Computed values

Crystal; Space group; Method; V/N [Å^3/atom]; experiment
Au3Cu3Cs2S4; P-3m1; r2SCAN+rVV10; 26.7; -
Fe4Bi2O9; Pbam; r²SCAN; 13.6; volume 13.43 Å³/atom (diffraction)
BeZn3Hg4Se8; P1; r2SCAN+rVV10; 24.6; -
BaP2N4; P6322; r2SCAN+rVV10; 13.1; -
Sr7Pb2B2N4; P4/nmm; r2SCAN+rVV10; 24.2; -
Nb2Sr7O12; P2/c; MS2; 15.5; -
ordered RuTe0.25Se1.75; R3; r2SCAN+rVV10; 18.1; -
Na2SiTeSe2; Cmc21; r2SCAN+rVV10; 30.2; -